First-principles data

Within r2SCAN, a neutral Pt vacancy (site 2 of 4) in NbPt9Zn2 (P4/mmm) (24-atom cell) is found to have a mean radial displacement of the defect's first coordination shell (positive outward) of -0.053 Å and a maximum host-atom displacement of 0.154 Å.

Within r2SCAN+rVV10, a Se-for-B substitution in τ-Co20Al3B6 (1-in-6 replacement) (remark: doubtful) is found to have a net spin magnetization integrated over the cell of 23.77 μB.

B substituting for N (next to 3 Hf and 3 Sc) in Sc5Hf3N8 (R-3m) (1 in 16) was studied in TM (remark: doubtful: it includes the strain energy of another functional's geometry), where its ΔE_sub equals 3.49 eV.

A Hf-for-Nb substitution in cubic Laves phase NbCr2 (1-in-8 replacement) was studied in PBEsol, where its near-Fermi-level density of states (DOS, window half-width ≈ 0.4 eV) equals 1.048 states/eV per atom.

HfWO4 (I41md) was studied in WC, where its near-Fermi-level density of states (DOS, window half-width ≈ 0.4 eV) equals 0.373 states/eV per atom.

S substituting for O in SrIn2O4 (Fd-3m) (1 in 16) was studied in r2SCAN, where its ΔE_sub equals 2.01 eV.

Within HSE06, FeIn2S4(101) surface (I-42m) (4.9 Å slab) (remark: doubtful) is found to have a calculated energy gap of 2.07 eV. As measured, bulk FeIn2S4 (alloy, Fd-3m) has a band gap of 1.46 eV (20 K, optical transmission).

Within r2SCAN, a neutral vacancy on the Ni sublattice in CaNi2Ga2 (I4/mmm) (supercell of 25 atoms) is found to have a mean radial displacement of the defect's first coordination shell (positive outward) of 0.016 Å and a maximum host-atom displacement of 0.210 Å.

SrRhNiGa2 (I-4m2) was studied in PBEsol, where its near-Fermi-level density of states (DOS, window half-width ≈ 0.2 eV) equals 0.394 states/eV per atom, its arithmetic mean of the Voigt and Reuss shear moduli equals 40.94 GPa, its modulus of elasticity (Hill average) equals 104.9 GPa, its stiffness matrix element C11 equals 131.1 GPa, its stiffness matrix element C12 equals 64.09 GPa and its stiffness matrix element C13 equals 57.55 GPa.

Within HSE06, neutral antisite Si on the Ge sublattice (next to 4 Ge) in Ge3Si2 (I4_1/amd) (in the germanium-rich limit, using a cell of 30 atoms) (remark: doubtful: it includes the strain energy of another functional's geometry) is found to have a formation energy E_f of -0.01 eV.

MgAs2O6 (P-31m) was studied in PBEsol+D3(BJ) (remark: doubtful: it includes the strain energy of another functional's geometry), where its enthalpy of formation equals -1.78 eV atom⁻¹.

Within EAM (force field), FeW3 (Fm-3m) (remark: without LO-TO splitting) is found to have a top zone-centre optical mode of 228 cm-1.

Neutral antisite Y on the Li sublattice in Cs2LiYI6 (Fm-3m) (supercell of 40 atoms) was studied in r2SCAN, where its calculated widest band gap in the vicinity of the Fermi level equals 2.964 eV and its calculated ε(lowest unoccupied) − ε(highest occupied) equals 0.000 eV.

Within HISS, the (11-20) surface of RhAl3 (P63/mmc) (8.5 Å film) is found to have a calculated energy gap of 0.00 eV.

Ta2WMo3N4(110) surface (P4mm) (6.4 Å slab) was studied in BEEF-vdW (remark: doubtful: it includes the strain energy of another functional's geometry), where its surface energy γ equals 2.19 J/m2.

The (100) surface of FePtNi2 (I4/mmm) (3.6 Å film) was studied in HSE06 (remark: doubtful: the cells may be in different spin or electronic states, so their differences needn't come from the stated change), where its near-Fermi-level density of states (DOS, window half-width ≈ 0.2 eV) equals 0.238 states/eV per atom and its spin polarization P close to the Fermi level equals 16.37 %.

Rb2PdCl3I(110) surface (Amm2) (6.2 Å slab) was studied in PBEsol, where its surface energy γ equals 0.17 J/m2.

ScCuIn (P31m) was studied in HSE06, where its near-Fermi-level density of states (DOS, window half-width ≈ 0.4 eV) equals 0.340 states/eV per atom.

Within rev-vdW-DF2, a sheet of HfS2Cl2 (C2/m) (1 layer) is found to have an EA of 4.44 eV.

Within r2SCAN, a neutral native Sb interstitial in CuPt-ordered InGaSb2 (supercell of 28 atoms) is found to have a near-Fermi-level density of states (DOS, window half-width ≈ 0.4 eV) of 0.129 states/eV per atom.

A Co-for-Mo substitution (12-fold site) in Mo3B2 (P4/mbm) (1-in-18 replacement) was studied in rMS-RPBEl, where its near-Fermi-level density of states (DOS, window half-width ≈ 0.4 eV) equals 0.507 states/eV per atom.

A S-for-Se substitution (3-fold site) in In3Se4 (R-3m) (1-in-16 replacement) was studied in SG4 (remark: doubtful: it includes the strain energy of another functional's geometry), where its ΔE_sub equals -0.03 eV.

Pb6Se5Te(010) surface (C2/m) (19.6 Å slab) was studied in HSE06, where its calculated energy gap equals 0.76 eV.

NbAl2 (P2/m) was studied in PBEsol+DMFT, where its maximum long-time d-shell magnetic moment in the paramagnetic phase equals 0.098 μB, its largest unscreened (instantaneous) d-shell local moment equals 1.720 μB and its effective mass enhancement equals 1.096.

SrAu2SnSe4(010) surface (I222) (19.7 Å slab) was studied in PBEsol, where its EA equals 4.33 eV.

Au2Ag7 (P-62m) was studied in PBEsol, where its near-Fermi-level density of states (DOS, window half-width ≈ 0.2 eV) equals 0.254 states/eV per atom, its arithmetic mean of the Voigt and Reuss shear moduli equals 27.69 GPa, its modulus of elasticity (Hill average) equals 77.46 GPa, its stiffness matrix element C11 equals 184.0 GPa, its stiffness matrix element C12 equals 116.1 GPa and its stiffness matrix element C13 equals 81.71 GPa.

Neutral antisite Zr on the Sb sublattice (next to 6 Sb, 3 Ti and 4 Zr) in ZrTiSb2 (P2_1) (32-atom host supercell, chemical potentials taken from the elemental phases) was studied in r2SCAN+SOC (remark: doubtful: it includes the strain energy of another functional's geometry), where its formation energy E_f equals 1.41 eV.

Within PBEsol, the (110) surface of ZrSnS4 (Imma) (10.3 Å film) is found to have a surface energy γ of 0.38 J/m2.

A P-for-Si substitution (site 5 of 5) in Sn6Si5C (Cm) (1-in-15 replacement) was studied in N12, where its near-Fermi-level density of states (DOS, window half-width ≈ 0.4 eV) equals 0.177 states/eV per atom.

AuSnAs(100) surface (C2) (10.0 Å slab) was studied in optB88-vdW, where its surface energy γ equals 0.53 J/m2.

Within PET-OMAD-S (machine-learned potential), Nb3W2Mo2 (R-3m) is found to have an enthalpy of formation of -0.07 eV atom⁻¹.

gamma-Ge3N4 (Fd-3m) was studied in DD-r2SCANH, where its calculated widest band gap in the vicinity of the Fermi level equals 3.795 eV and its calculated ε(lowest unoccupied) − ε(highest occupied) equals 3.795 eV.